Crystal & Space group & System & Functional & Remark & Result & experimental value \\
\hline
BiIn4 & P-3m1 & - & DFT (PBEsol) & - & density of states within about 0.2 eV of the Fermi level 0.431 states/eV per atom & - \\
KHI2 & P63/mmc & - & r²SCAN+D3(BJ) & - & volume 44.3 Å³/atom & - \\
TiSiO4 & I-4 & - & HSE12s & - & calculated smallest direct gap 6.536 eV & - \\
Al2Cd3Te6 & R3 & - & MACE-MPA-0 (machine-learned potential) & - & elastic constant C44 11.10 GPa; Poisson's ratio (Hill average) 0.281; longitudinal speed of sound in a polycrystal 2.860 km/s; transverse speed of sound in a polycrystal 1.577 km/s; elastic Debye temperature 158.5 K & - \\
InCuSSe & I212121 & uniaxially strained by -1.5% along [001] & DFT (PBEsol) & - & volume 22.3 Å³/atom & - \\
ZnLiKO2 & P3m1 & - & DFT (LDA) & - & mean electron mass 0.30 m_e & - \\
AlVSc2N & P4/mmm & - & MACE-MPA-0 (machine-learned potential) & - & shear modulus (Hill average) 78.60 GPa; Young's modulus (Hill average) 193.7 GPa; elastic constant C11 199.1 GPa; elastic constant C12 61.94 GPa; elastic constant C13 78.22 GPa; elastic constant C33 262.2 GPa & - \\
AuScO2 & R-3m & - & DFT (PBEsol) & - & lowest optical phonon at the zone centre (negative if imaginary) 111.1 cm⁻¹; mean electronic relative permittivity 7.619; mean lattice thermal conductivity at 300 K 10.60 W/(m K); mean lattice thermal conductivity at 300 K with a single isotope of each element 10.60 W/(m K); long-wavelength refractive index (mean over directions) 2.760 & - \\
InScLa2N & P4/mmm & - & DFT (r2SCAN) & - & density 6.181 g/cm³; mean distance to the nearest neighbour 2.624 Å; mean distance from Sc to its 2 nearest neighbours 2.241 Å; mean distance from La to its 2 nearest neighbours 2.601 Å & - \\
Mg4Se3Te & Cm & -0.5% uniaxial strain along [010] & DFT (PBEsol) & - & volume 27.8 Å³/atom & - \\
Cd4S3Te & P-4m2 & - & B1WC & - & calculated band gap 1.40 eV & - \\
fergusonite NbLaO4 & - & uniaxially strained by +1.6% along [001] & DFT (PBEsol) & - & lowest optical phonon at the zone centre (negative if imaginary) 105.0 cm⁻¹; mean electronic relative permittivity 4.887; long-wavelength refractive index (mean over directions) 2.211 & unstrained NbLaO4 (fergusonite, C2/c): refractive index = 2.094 (single crystal, middle principal value) \\
GeNbSi2C3Sn & Cm & in the GePbSi2C3Sn lattice & r²SCAN+SOC & - & density of states within about 0.2 eV of the Fermi level 0.466 states/eV per atom & - \\
Na3LuCl6 & R3 & - & hybrid DFT (HSE06) & - & energy of formation -2.16 eV/atom & - \\
In3AlAs3Sb & Pmm2 & at 1 GPa & hybrid DFT (HSE06) & - & lowest optical phonon at the zone centre (negative if imaginary) 42.99 cm⁻¹ & - \\
Ga3BaSi & I4mm & - & DFT (r2SCAN) & doubtful: two programs disagree under PBEsol & lattice constant c 10.15 Å; mean distance to the nearest neighbour 2.751 Å & - \\
ZnHg3MgTe5 & R3m & uniaxially strained by +1.2% along [11-20] & DFT (r2SCAN) & - & lattice constant a 4.568 Å; lattice constant c 55.79 Å; density 6.514 g/cm³; mean distance to the nearest neighbour 2.775 Å; shortest distance from Hg to its first shell of neighbours 2.825 Å; longest distance from Hg to its first shell of neighbours 2.850 Å & - \\
ZrSi & F-43m & - & MS2 & - & volume 28.2 Å³/atom & ZrSi (Cmcm): volume = 17.49 Å³/atom (diffraction) \\
IrSrNaH6 & F-43m & - & mBEEF & - & mean electron mass 0.56 m_e & - \\
YHBr2 & P63/mmc & - & r²SCAN+D3(BJ) & - & lattice constant a 3.816 Å; lattice constant c 14.04 Å; density 4.684 g/cm³; mean distance to the nearest neighbour 2.559 Å; shortest distance from Br to its first shell of neighbours 2.915 Å; longest distance from Br to its first shell of neighbours 2.915 Å & - \\
WPd2Ag & P4/mmm & +0.75% biaxial strain in the (001) plane & DFT (LDA) & - & density of states within about 0.2 eV of the Fermi level 0.466 states/eV per atom; mean Fermi velocity 5.533 10⁵ m/s & - \\
NbTa4HfC6 & P3m1 & - & PET-MAD-S 1.6 (machine-learned potential) & - & bulk modulus 253 GPa & - \\
CuS & P63mc & +1.2% biaxial strain in the (0001) plane & DFT (r2SCAN) & without LO-TO splitting & top optical phonon 325 cm-1 & CuS (P63/mmc): highest zone-centre phonon = 475 cm⁻¹ (film, Raman spectroscopy) \\
Mg3Sb2 & P-3m1 & uniaxially strained by +1% along [0001] & PET-OMat-S (machine-learned potential) & - & volume 26.7 Å³/atom & unstrained Mg3Sb2 (P-3m1): volume = 26.18 Å³/atom (diffraction) \\
InBP2 & Pmc21 & - & DFT (PBEsol) & - & shear modulus (Hill average) 41.31 GPa; Young's modulus (Hill average) 108.9 GPa; Poisson's ratio (Hill average) 0.319; longitudinal speed of sound in a polycrystal 5.895 km/s; transverse speed of sound in a polycrystal 3.042 km/s; elastic Debye temperature 391.0 K & - \\
YSc2InN4 & Cmmm & +0.5% biaxial strain in the (001) plane & PBEsol on HSE06 bands with spin–orbit coupling & - & electron mobility at 300 K (mean over directions) 213.7 cm²/(V s); electron mobility at 300 K (in the strained plane, on average) 175.4 cm²/(V s); electron mobility at 300 K (normal to the strained plane) 290.4 cm²/(V s) & - \\
AgYSr2Se4 & P2/m & - & DFT (PBEsol) & - & hole mass (harmonic mean over directions) 0.452 m_e; shear modulus (Hill average) 25.25 GPa; Young's modulus (Hill average) 65.81 GPa; highest zone-centre vibration of the computed cell 194.9 cm⁻¹; Poisson's ratio (Hill average) 0.303; longitudinal speed of sound in a polycrystal 4.052 km/s & - \\
NbTiSb & I4/mmm & - & DFT (r2SCAN) & - & energy of formation -0.47 eV/atom & - \\
MgBaAsBr & P4/nmm & - & DFT (PBEsol) & - & calculated band gap 1.20 eV & - \\
Ag4OBrI & I4mm & - & HISS & - & calculated smallest direct gap 3.168 eV & - \\
PtLaSbO6 & P312 & ε_biax = +1.6% in the (0001) plane, all other strains zero & DFT (PBEsol) & - & static permittivity 15.0 & - \\
ZnGa2GeN4 & I-42m & - & G0W0+BSE & - & refractive index at 589 nm with excitons 2.377 & - \\